First-principles data

1. molybdenum disulfide, freestanding sheet, uniaxial strain εyy = +0.8%, y in-plane and ⊥ shortest lattice vector: DFT-LDA strain energy per atom 0.800 meV/atom, uniaxial stress (tension positive) 1.103 N/m
2. CaH₄MgO₄, freestanding sheet: r²SCAN E_vac − E_CBM 0.81 eV
3. GaB4N5 [R3m], +2% biaxial strain in the (10-10) plane: r²SCAN mh* (harmonic average over directions) 0.867 mₑ, strain energy per atom 13.18 meV/atom, avg. in-plane stress (+ = tension) 15.27 GPa
4. trigonal Y₃Sc₂AlN₆ [P3m1], (0001)-plane biaxial strain: -3%: GGA-PBE (remark: doubtful: the gap is so narrow that the bands may be crossed or inverted) computed energy gap 0.12 eV
5. tetragonal TaSbO₅ [I4mm], under an applied pressure of 5 GPa: GGA-PBE average volume per atom 18.2 Å³ per atom
6. orthorhombic SRO [Pnma], -2% [001] uniaxial strain: GGA-PBEsol average volume per atom 11.8 Å³ per atom; vs measured: unstrained SrRuO3 (Pnma): volume 12.08 Å³/atom (diffraction)
7. WMoSe₄, freestanding sheet, uniaxial strain εyy = +1.5%, y in-plane and ⊥ shortest lattice vector: PET-MAD-S 1.6 (machine-learned potential) lowest zone-centre optic mode frequency (negative when imaginary) 100.6 cm⁻¹
8. vanadyl molybdate, freestanding sheet, uniaxial strain εyy = +2%, y in-plane and ⊥ shortest lattice vector: GGA-PBEsol N(E) within ~0.2 eV of EF 0.221 states/eV per atom, spin polarization near EF 25.90 %, strain energy per atom 1.849 meV/atom, uniaxial stress (tension positive) 1.085 N/m